Calculated properties

C3HClO3 (space group P21/c) was studied in HSE06+D3(BJ), where its calculated electronic band gap equals 5.82 eV. Mg2YWO6 (space group R3) was studied in r2SCAN meta-GGA, where its atomic volume equals 11.4 Å^3/atom. Within evGW@r²SCAN, Ca3V2O8 (space group C2/m) (uniaxial [010] strain of -2.25%) is found to have a calculated min. direct gap of 7.193 eV. In the lab, unstrained Ca3V2O8 (R3c) shows an optical gap of 3.55 eV (powder, UV-vis diffuse reflectance onset). brookite (TiO2) (biaxially strained by +1.5% in the (001) plane) was studied in Buckingham (force field), where its atomic volume equals 10.7 Å^3/atom. Experimentally, unstrained TiO2 (Pbca) has a volume of 10.72 Å³/atom (diffraction).